tetragonal Pt₆NbTi (space group P4/mmm, #123) by PBEsol → electronic density of states near the Fermi level (within about 0.2 eV) 1.098 states/eV per atom, G_VRH 108.8 GPa, isotropic Young's modulus in the Voigt–Reuss–Hill (VRH) scheme 288.1 GPa, c11 385.2 GPa, c12 217.2 GPa, c13 215.0 GPa
monoclinic elemental silicon (space group C2/m, #12), P = 1 GPa by HSE06 → calculated E_g (direct) 1.136 eV [measured: Si (Fd-3m) at ambient pressure: smallest direct gap = 3.4 eV (298 K, at Γ)]
orthorhombic InPdPtZr (space group Imm2, #44) by r2SCAN → electronic density of states near the Fermi level (within about 0.4 eV) 0.547 states/eV per atom, frequency of the highest optical mode at Γ in the computed cell 187.5 cm^-1
CaBi2HfO6 (space group R3), -3.6% biaxial strain in the (0001) plane by GW (G₀W₀@r2SCAN) → calculated E_g (direct) 4.441 eV
orthorhombic Ag₃ZnPt₄La₂ (space group C222, #21), biaxially strained by +1% in the (100) plane by r2SCAN+SOC → volume 21 Å3/atom
Sr2CaPbTe4 (space group P2/m), +0.5% uniaxial strain along [001] by MACE-MPA-0 (machine-learned potential) (remark: without LO-TO splitting) → top zone-centre optical mode 162 cm^-1
hexagonal CuSrGe (space group P6₃/mmc, #194) by BEEF-vdW → calculated energy gap 0.0 eV
orthorhombic Zn₂CdSe₃ (space group Imm2, #44), P = 2 GPa by PBEsol (remark: doubtful) → static ε_r 10
hexagonal ZnNb₂C (space group P6₃/mmc, #194) by r2SCAN → intrinsic resistivity at 300 K 57 uOhm cm
tetragonal Cu₂MgSiS₄ (space group I-42m, #121) by r2SCAN → calculated density 3.437 g/cc, average nearest-neighbor distance ⟨d_NN⟩ 2.222 angstrom, unit cell dimension a 5.392 angstrom, lattice constant c 10.23 angstrom, average nearest-neighbor distance at the 4-coordinate Mg site 2.461 angstrom [measured: Cu2MgSiS4 (phase not stated): density = 3.392 g/cm³ (X-ray density, orthorhombic)]
Ga2AlP3 (space group P3m1), +1% biaxial strain in the (0001) plane by r2SCAN → volume 21 Å3/atom
HfSn2PtS8 (space group C2/m), -3% biaxial strain in the (100) plane by HSE06 → minimum optical phonon frequency ω_min at the Γ point (imaginary modes negative) -38.11 cm^-1
trigonal Ta₂Hf₂CN₃ (space group P3m1, #156) by r2SCAN+SOC → electronic density of states near the Fermi level (within about 0.2 eV) 0.360 states/eV per atom
triclinic AlInBeTeSe₃ (space group P1, #1), P = 1.5 GPa by r2SCAN → minimum optical phonon frequency ω_min at the Γ point (imaginary modes negative) 69.59 cm^-1, mean clamped-ion dielectric constant 6.624, direction-averaged n(0) 2.574
wurtzite BeSe (space group P63mc), +3% shear strain between [1-100] and [11-20] by PBEsol (remark: without LO-TO splitting) → top zone-centre optical mode 565 cm^-1 [measured: BeSe (F-43m): highest zone-centre phonon = 501 cm⁻¹ (film, Raman scattering)]
monoclinic GaIn₃S₄Te₂ (space group Cm, #8) by r2SCAN → average electron effective mass 0.25 m_e
TiTa2Cr (space group P4/mmm) by PBEsol (remark: without LO-TO splitting) → top zone-centre optical mode 249 cm^-1
trigonal GaNaS₂ (space group P-3m1, #164) by PBEsol → c13 23.00 GPa, c33 106.5 GPa, c44 24.57 GPa, Hill-averaged Poisson ratio 0.275, aggregate compressional wave velocity V_P 5.341 km s⁻¹, isotropic aggregate V_S 2.973 km s⁻¹
trigonal AlGaNP (space group P3m1, #156), uniaxial strain ∥ [0001]: +4.5%, transverse dimensions constant by HSE03 → calculated energy gap 0.0 eV
orthorhombic AlB₂As₂Sb (space group Imm2, #44) by PET-OMAD-S (machine-learned potential) → θ_D from the mean sound velocity 433.4 K
rhombohedral BiKTe₂ (space group R-3m, #166) by PBEsol → enthalpy of formation -0.6 eV atom⁻¹
Ba4ZnBi5 (space group C2/m) by HSE06 (remark: doubtful: the cell's symmetry or starting geometry may have kept it from a lower structure) → frequency of the highest optical mode at Γ in the computed cell 186.8 cm^-1
tetragonal ordered Si₀.₁₂₅Ge₀.₈₇₅ (space group I-42m, #121) by GFN1-xTB (tight binding) → volume 24 Å3/atom
orthorhombic stannous sulfide (space group Cmc2₁, #36), P = 2 GPa by rev-vdW-DF2 → volume 23 Å3/atom [measured: SnS (Pnma) at ambient pressure: volume = 24.19 Å³/atom (diffraction)]